Calculated properties

PBEsol+D3 run on cuprite Cu2O finished: average volume per atom = 12.4 Å^3/atom [observed: volume 12.96 Å³/atom (diffraction)]
DFT-r2SCAN run on orthorhombic SrZrO3 (Pnma), (100) facet, slab thickness = 8.7 Å finished: ionization potential (IP) = 6.13 eV
MACE-MPA-0 (machine-learned potential) run on δ-AuSn (P63/mmc) finished: average volume per atom = 23.8 Å^3/atom [observed: volume 22.35 Å³/atom (diffraction)]
PBE+D3(BJ) run on InGaSeTe (P3m1), substitutional arsenic on the selenium site (next to 3 In), 1-in-8 replacement finished: substitution energy = 1.40 eV